Computed values

Compound & Space group & Case & Method & Remark & Compression modulus [GPa] & expt. \\
\hline
perovskite KMgF3 & - & - & r2SCAN+D3 & - & 81 & bulk modulus = 75.11 GPa (perovskite, single crystal, 293 K, adiabatic, ultrasonic pulse) \\
MgO & Fm-3m & - & PET-OMat, Reuss's bound at 300 K, on a structure that the potential relaxed and DFT didn't & - & 141 & bulk modulus = 162.8 GPa (periclase, 298 K, adiabatic, Voigt-Reuss-Hill average) \\
rutile MnF2 & P42/mnm & - & rev-vdW-DF2 & - & 90 & bulk modulus = 88.3 GPa (single crystal, Voigt-Reuss-Hill average of measured single-crystal constants) \\
Mn3O4 & I4_1/amd & - & AM05 & - & 125 & bulk modulus = 134 GPa (tetragonal spinel, powder, high-pressure XRD) \\
B3 AlSb & - & - & r2SCAN+rVV10, Reuss's bound at 300 K & - & 56 & bulk modulus = 59.2 GPa \\
HfGeO4 & I41/a & - & r2SCAN+D3 & - & 242 & bulk modulus = 242 GPa \\
CaTiSiO5 & C2/c & - & HSE06+D3 & - & 143 & bulk modulus = 131.4 GPa (titanite structure, A2/a, isothermal, high-pressure phase, fit to data above 3.6 GPa, K' fixed at 4, high-pressure X-ray diffraction) \\
ZrSiS & P4/nmm & - & revPBE & - & 120 & bulk modulus = 141 GPa (tetragonal PbFCl-type, high-pressure synchrotron XRD) \\
AgAuTe4 & P2/c & - & optB88-vdW & - & 35 & bulk modulus = 41.1 GPa (low-pressure monoclinic P2/c, single crystal, 300 K, high-pressure XRD) \\
otavite (CdCO3) & - & - & AM05, Reuss's bound, as under hydrostatic pressure & - & 91 & bulk modulus = 98 GPa (powder, 295 K, X-ray P-V data to 7.3 GPa) \\
γ'-MoC & P6_3/mmc & - & rev-vdW-DF2 & - & 342 & - \\
Mn3Al2Si3O12 & Ia-3d & - & B3LYP & - & 168 & bulk modulus = 170 GPa (spessartine, powder, 298 K, Birch fit with B' fixed at 5, high-pressure X-ray diffraction) \\
CoCO3 & R-3c & - & r2SCANh, Reuss's bound, as under hydrostatic pressure & - & 132 & bulk modulus = 125 GPa \\
α-Gd & - & - & PBEsol, Reuss's bound at 300 K, on the crystal relaxed again in that & - & 34 & bulk modulus = 39.1 GPa (hcp) \\
ferroelectric LiNbO3 & R3c & - & DFT (PBE) & - & 103 & bulk modulus = 112 GPa \\
MgAl2O4 spinel & Fd-3m & - & HSEsol & - & 208 & bulk modulus = 195 GPa (spinel, 298 K) \\
rock-salt KBr & Fm-3m & - & revTPSS & - & 13 & bulk modulus = 14.64 GPa (295 K, isothermal) \\
spinel ZnFe2O4 & Fd-3m & - & PBE+D3 & - & 160 & bulk modulus = 174 GPa (powder, synchrotron X-ray diffraction in He or Ne) \\
alunite (KAl3(SO4)2(OH)6) & - & - & LDA, Reuss's bound, as under hydrostatic pressure & - & 73 & - \\
cubic perovskite KNiF3 & - & - & r2SCAN+D4 & - & 87 & bulk modulus = 85 GPa (from the measured elastic constants of Rousseau et al. 1974) \\
cubic Y2O3 & - & - & r2SCANh & - & 152 & bulk modulus = 146 GPa (powder, equation of state) \\
fcc Ir & Fm-3m & - & r2SCAN+D4 & - & 389 & bulk modulus = 341 GPa (fcc, powder, 300 K, XRD in diamond-anvil cell) \\
B1 NaI & - & - & B3LYP & - & 14 & bulk modulus = 14.87 GPa (NaCl structure, ultrasonic) \\
rock-salt BaO & - & geometry: r2SCAN & AFQMC, under hydrostatic pressure & in a supercell of 8 atoms, carried to the infinite crystal by the RPA & 78 & bulk modulus = 74.06 GPa (298 K, isothermal) \\
CsH2PO4 & P2_1/m & - & LDA, Reuss's bound, as under hydrostatic pressure & - & 28 & - \\
Cr2GaC & P6_3/mmc & - & BLYP & - & 138 & bulk modulus = 188 GPa (powder, synchrotron XRD in a diamond anvil cell to 50 GPa) \\
cubic perovskite KMnF3 & Pm-3m & - & r2SCAN+D4 & - & 71 & bulk modulus = 64.9 GPa (adiabatic) \\
CsMnBr3 & P63/mmc & - & r2SCAN+D3 & - & 17 & - \\
La2Zr2O7 & Fd-3m & - & r2SCAN meta-GGA & - & 170 & bulk modulus = 171 GPa (pyrochlore, 298 K, value for fully dense material, ultrasonic pulse-echo) \\
alpha-Sr3(PO4)2 & R-3m & - & r2SCAN0 & - & 101 & bulk modulus = 89.5 GPa (powder, room-temperature synchrotron XRD in multianvil press to 20 GPa) \\
α-Sb2Te3 & - & - & vdW-DF3-opt2 & - & 36 & bulk modulus = 40 GPa (equation of state with B' = 4.0) \\
BN & F-43m & - & DFT-LDA & - & 403 & bulk modulus = 382 GPa (zincblende, angle-dispersive XRD) \\